Simulation summary

Measurements on BP (F-43m) find a volume of 11.68 Å³/atom (diffraction). PET-MAD-S 1.6 (machine-learned potential) predicts that zinc-blende boron phosphide in F4̄3m has a volume of 11.7 Å³ per atom.
SevenNet-0 (machine-learned potential) predicts that In2PAs in P3m1 (-2.4% biaxial strain in the (0001) plane) has a lowest optical phonon at the zone centre (negative if imaginary) of 28.67 cm⁻¹.
DFT-LDA gives rhombohedral Pb₂S₃SeZn₂ in R3̄m a density of states within about 0.2 eV of the Fermi level of 0.068 states/eV per atom.
HSE predicts that tetragonal Cl₄CsGeRb in I4mm (uniaxial strain ε = +2% along [110]) has a lattice constant a of 5.295 Å, a lattice constant c of 16.93 Å, a density of 3.029 g/cm³, a mean distance to the nearest neighbour of 2.847 Å, a shortest distance from Ge to its first shell of neighbours of 2.505 Å and a longest distance from Ge to its first shell of neighbours of 2.883 Å.
r²SCAN gives tetragonal BeTe₂Zn in I4̄2d a density of 5.377 g/cm³, a mean distance to the nearest neighbour of 2.506 Å, a lattice constant a of 5.900 Å, a lattice constant c of 11.70 Å and a shortest distance from Zn to another atom of 2.639 Å.
GFN1-xTB (tight binding) gives trigonal Al₄GaInP₆ in P3m1 (ε_biax = -2% in the (0001) plane) an energy relative to the unstrained cell of 8.425 meV/atom and a mean in-plane stress, positive in tension of -3.130 GPa.
DFT-LDA predicts that cubic CuNNb₃ in Pm3̄m (keeping the Nb₃AuN lattice) has a density of states within about 0.2 eV of the Fermi level of 0.888 states/eV per atom.
HSE predicts that IrGa in P63/mmc has a theoretical band gap of 0.00 eV.
r²SCAN predicts that monoclinic Cs₂F₂H₄K₃Na in C2 (ε_biax = +0.5% in the (001) plane) has a longest distance from Na to its first shell of neighbours of 2.465 Å and a strain normal to the (001) plane of -0.482 %.
GGA-PBEsol predicts that tetragonal ordered PbS₀.₈Te₀.₂ in I4̄m2 has a formation energy of -0.26 eV per atom.
GGA-PBEsol predicts that cubic CsF₃Nb in Pm3̄m has a volume of 16.2 Å³ per atom.
HLE16 gives orthorhombic C₆Si₅Sn in C222 a hole mass (harmonic mean over directions) of 0.539 m_e.
HSE gives orthorhombic Au₂CaSrZn in Imm2 (uniaxial strain ε = +1% along [001]) a volume of 25.4 Å³ per atom.
HSE gives trigonal P₂Sn₂Te₅ in P3̄m1 (keeping the Ge₂P₂Te₅ lattice) a theoretical band gap of 0.00 eV.
r²SCAN gives LaSi in Pnma (on the lattice of ZrSi) a mean distance to the nearest neighbour of 2.482 Å and a mean distance from the La site to its 7 nearest neighbours of 2.841 Å.
OFR2 gives monoclinic As₃Ga₃NSb in Pm a volume of 20.6 Å³ per atom.
Experimentally, unstrained AgAlS2 (I-42d) has a band gap of 3.13 eV (single crystal, room-temperature gap). HSE predicts that chalcopyrite AgAlS2 in I-42d (-2% uniaxial strain along [001]) has a theoretical band gap of 3.18 eV.
HSE gives cubic Be₂H₆Ru in Fm3̄m a theoretical smallest direct gap of 3.925 eV and a hole mass (harmonic mean over directions) of 0.409 m_e.
r2SCAN+D4 predicts that monoclinic AsCsH₂ in C2 has a lowest optical phonon at the zone centre (negative if imaginary) of 50.18 cm⁻¹, a mean electronic relative permittivity of 3.790 and a long-wavelength refractive index (mean over directions) of 1.947.
When unstrained LaBN2 (P-1) is measured, the volume is 12.64 Å³/atom (diffraction). GGA-PBEsol gives LaBN2 in R-3m (-1.5% biaxial strain in the (10-10) plane) a volume of 16.2 Å³ per atom.
r2SCAN+SOC gives RbWF6 in R-3 (remark: doubtful: the cells may be in different spin or electronic states, so their differences needn't come from the stated change) a theoretical band gap of 0.00 eV.
BEEF-vdW gives orthorhombic AgSe₃SrY in Cmcm a formation energy of -1.53 eV per atom.
GGA-PBEsol predicts that trigonal O₂SeSr₂TeZn₂ in P3m1 has an elastic Debye temperature of 273.2 K.
r²SCAN gives orthorhombic Al₄S₄SeTe in Imm2 a volume of 25.2 Å³ per atom.
PBEsol+DMFT gives monoclinic Au₃NbSSe₂Te in Cm a largest lasting moment of a d shell in the paramagnet of 0.071 μB and a largest instantaneous moment of a d shell of 1.696 μB.
PET-MAD-S 1.6 (machine-learned potential) predicts that rhombohedral Al₂AsGa₃Sb₄ in R3m (-2.4% axial strain along [0001] at fixed cross-section) has a lowest optical phonon at the zone centre (negative if imaginary) of 32.41 cm⁻¹.
r²SCAN predicts that Sc4Pt4Bi3Sb in P-43m has a density of 10.53 g/cm³, a mean distance to the nearest neighbour of 2.777 Å, a lattice constant a of 6.460 Å, a mean distance from Sb to its 4 nearest neighbours of 2.736 Å and a mean distance from Bi to its 4 nearest neighbours of 2.818 Å.
Measurements on YN (Fm-3m) find a volume of 14.65 Å³/atom (diffraction). MACE-MPA-0 (machine-learned potential) gives rock-salt yttrium nitride a volume of 14.8 Å³ per atom.
PBEsol+DMFT gives ZrRu2Sn in Fm-3m (-1% biaxial strain in the (001) plane) a theoretical band gap of 0.00 eV.
r2SCAN-L gives trigonal Cd₂PbSSe₂ in P3m1 an electron effective mass of 0.22 electron masses.
GGA-PBEsol predicts that tetragonal Ca₂LaNbO₆ in I4/m (remark: without LO-TO splitting) has a highest zone-center phonon of 799 cm⁻¹.
GGA-PBEsol predicts that tetragonal Al₂SrTe₄ in I422 has a shear modulus (Hill average) of 17.31 GPa, a Young's modulus (Hill average) of 43.10 GPa, an elastic constant C11 of 39.52 GPa, an elastic constant C12 of 19.80 GPa and an elastic constant C13 of 16.77 GPa.